DFT results

crystal & symmetry & case & functional & cell volume per atom [Å^3/atom] & experimental value \\
\hline
Cl4 Zr1 & P2/c & biaxial ε$_∥$ = -2.4%, (001) plane & PBE+D3(BJ) & 26.7 & unstrained Cl4 Zr1 (P2/c): volume 27.82 Å³/atom (diffraction) \\
Mo1 N7 W6 & P$\bar{6}$m2 & biaxial ε$_∥$ = +3%, (11$\bar{2}$0) plane & r2SCAN meta-GGA & 10.6 & - \\